According to PBE+D3(BJ), H2CdO2 in Cm has a formation energy of -1.1 eV/atom. Measurements on H2CdO2 (phase not stated) find a formation enthalpy of -133.26 kcal/mol, or -1.1557 eV/atom (298 K, active form).
At the DFT-LDA level, hexagonal ordered W0.5Mo0.5STe in P-6m2 (remark: without LO-TO splitting) shows a highest zone-center phonon frequency of 439 cm-1.
At the DFT (PBE) level, tetragonal Al2 Nb1 Ni1 in I-4m2 (-1% uniaxial strain along [100]) shows a density of states within about 0.2 eV of the Fermi level of 0.865 states/eV per atom, a mean Fermi velocity of 2.878 10⁵ m/s, an energy relative to the unstrained cell of 0.240 meV/atom and a uniaxial stress, positive in tension of -0.473 GPa.
According to SevenNet-l3i5 (machine-learned potential), hexagonal Al1 La1 Se3 in P6_3/mmc (remark: without LO-TO splitting) has a highest zone-center phonon frequency of 357 cm-1.
At the DFT (PBEsol) level, orthorhombic Mg1 O4 Sn1 Zn1 in Imma (+1.6% biaxial strain in the (001) plane) shows a lattice constant a of 6.179 Å, a lattice constant b of 6.207 Å, a lattice constant c of 8.412 Å, a density of 5.608 g/cm³, a mean distance to the nearest neighbour of 2.011 Å and a shortest distance from Zn to its first shell of neighbours of 2.086 Å.
According to vdW-DF, tetragonal Hf1 O6 Ru1 Sr2 in I4/m has a volume of 14 Å³/atom.
According to r2SCAN meta-GGA, spinel nickel orthogermanate has a volume of 10 Å³/atom.
According to r2SCAN meta-GGA, 8H-zinc monosulfide in P6_3mc (+1.6% biaxial strain in the (0001) plane) has a volume of 20 Å³/atom. In the lab, unstrained ZnS (8-layer polytype, P63mc) shows a volume of 19.71 Å³/atom (diffraction).
At the PET-OMAD-S (machine-learned potential) level, NbP in I41md (+1.6% biaxial strain in the (001) plane) (remark: without LO-TO splitting) shows a highest zone-center phonon frequency of 359 cm-1. When unstrained NbP (I41md) is measured, the highest zone-centre phonon is 391 cm⁻¹ (single crystal, Raman at room temperature).
According to optB88-vdW, rhombohedral ordered K0.5Li0.5TaO3 in R3 (remark: doubtful) has a hole mass (harmonic mean over directions) of 2.159 m_e.
At the DFT (PBEsol) level, IrCo2Si6 in P-3m1 shows a density of states within about 0.2 eV of the Fermi level of 0.330 states/eV per atom.
At the DFT (PBE) level, rutile-type tungsten(IV) oxide shows a density of states within about 0.2 eV of the Fermi level of 0.308 states/eV per atom.
According to SevenNet-0 (machine-learned potential), Ba2TiVO6 in P4/mmm (+2% uniaxial strain along [001]) has an energy relative to the unstrained cell of 1.366 meV/atom and a uniaxial stress, positive in tension of 0.836 GPa.
According to MACE-MPA-0+D3(BJ) (machine-learned potential), monoclinic ordered Ba0.5Sr0.5TiO3 in Cm (-2% biaxial strain in the (001) plane) (remark: without LO-TO splitting) has a highest zone-center phonon frequency of 781 cm-1.
According to r2SCAN+rVV10, monoclinic Co3 Ni1 Ru1 Si10 in Cm (at 8 GPa) (remark: doubtful: the cells may differ in a second way, such as a distortion that only some of them made, so their differences needn't come from the stated change) has a density of states within about 0.4 eV of the Fermi level of 0.254 states/eV per atom.
According to GW (G₀W₀@PBE), PbAs2S2Te2 in R-3m has a theoretical smallest direct gap of 0.568 eV.
According to r2SCAN meta-GGA, trigonal ordered CuIn0.5Ga0.5O2 in P-3m1 has a shear modulus (Hill average) of 46.74 GPa, a Young's modulus (Hill average) of 127.2 GPa, an elastic constant C11 of 200.7 GPa, an elastic constant C12 of 91.99 GPa and an elastic constant C13 of 111.1 GPa.
According to rSCAN, orthorhombic zirconium disilicide in Fddd has a theoretical band gap of 0.0 eV. In experiments on ZrSi2 (Cmcm), the band gap is 0 eV (metallic, no gap).
At the r2SCAN meta-GGA level, Zr2Fe in I4/mcm (+1% uniaxial strain along [100]) shows a theoretical band gap of 0.0 eV. Measurements on unstrained Zr2Fe (C16, I4/mcm) find a band gap of 0 eV (a metal, no gap).
According to DFT (PBEsol), monoclinic ordered Sn0.25Ge0.25Si0.5O2 in Pm (+1.5% biaxial strain in the (001) plane) has a lattice constant a of 4.427 Å, a lattice constant b of 2.910 Å, a lattice constant c of 8.751 Å, a density of 5.532 g/cm³, a mean distance to the nearest neighbour of 1.838 Å and a shortest distance from Si to its first shell of neighbours of 1.775 Å.
At the SevenNet-l3i5 (machine-learned potential) level, rhombohedral Cd3 Ga1 In1 O6 in R3m shows a formation energy of -1.2 eV/atom.
According to PET-OMat-S (machine-learned potential), hexagonal Ag1 Pt1 in P6_3/mmc has an elastic constant C44 of 29.46 GPa, a Poisson's ratio (Hill average) of 0.348, a longitudinal speed of sound in a polycrystal of 3.863 km/s, a transverse speed of sound in a polycrystal of 1.864 km/s and an elastic Debye temperature of 245.4 K.
At the PET-OMat-S (machine-learned potential) level, monoclinic Ge2 Si6 Ti2 V1 Zr1 in C2 shows a formation energy of -0.5 eV/atom.
According to DFT (PBEsol), tetragonal lithium iron(II) phosphate in I-4 has a net magnetic moment of 0.6 μB/atom. In experiments on LiFePO4 (orthorhombic olivine, Pnma), the saturation moment per atom is 0.6286 μB (single crystal, in a saturating field, 5 K, pulsed-field magnetization).
At the DFT (PBEsol) level, an atomically thin sheet of Hf1 Se2 Te2 V1 (on the lattice of HfTaSe2Te2) shows a mean distance to the nearest neighbour of 2.607 Å, a height between the outermost atoms of 3.375 Å and a mean distance from the V site to its 6 nearest neighbours of 2.632 Å.
At the DFT (PBEsol) level, orthorhombic Ge2 Ru1 in Cmce (+2% biaxial strain in the (001) plane, other dimensions held) shows a theoretical band gap of 0.0 eV.
At the DFT (PBEsol) level, rutile vanadium(IV) oxide (+2.4% biaxial strain in the (001) plane) shows a strain normal to the (001) plane of -1.691 %.
According to SevenNet-0 (machine-learned potential), rock-salt rubidium fluoride in Fm-3m has a shear modulus (Hill average) of 12.60 GPa, a Young's modulus (Hill average) of 32.42 GPa, an elastic constant C11 of 44.16 GPa, an elastic constant C12 of 15.80 GPa, an elastic constant C44 of 11.65 GPa and a Poisson's ratio (Hill average) of 0.286. When RbF (Fm-3m) is measured, the shear modulus is 13 GPa (rocksalt), the Young's modulus is 33.35 GPa (NaCl structure, polycrystal, 298 K, Voigt-Reuss-Hill average of single-crystal constants, from single-crystal elastic constants), the C11 is 57 GPa (rock salt, single crystal), the C12 is 12.55 GPa (NaCl structure, single crystal, adiabatic, extrapolated to 0 K), the C44 is 9.1 GPa (rock salt, single crystal) and the Poisson's ratio is 0.303 (rock salt, single crystal, 300 K, Hill average from single-crystal constants, ultrasonic pulse).
According to SevenNet-0 (machine-learned potential), an atomically thin sheet of cadmium diiodide (-1.5% biaxial strain in its plane) (remark: without LO-TO splitting) has a highest zone-center phonon frequency of 122 cm-1.
According to rev-vdW-DF2, trigonal Cr2 Pt1 Se2 Te4 in P3m1 (-1.5% biaxial strain in the (0001) plane) has a theoretical band gap of 0.0 eV.
According to DFT (PBEsol), trigonal N3 Ti1 Zr2 in P-3m1 (-0.5% biaxial strain in the (0001) plane) has a strain normal to the (0001) plane of 0.436 %.
At the DFT (PBE) level, trigonal cadmium tin nitride in P3m1 (at 3 GPa) shows a density of states within about 0.2 eV of the Fermi level of 0.177 states/eV per atom and a mean Fermi velocity of 1.812 10⁵ m/s.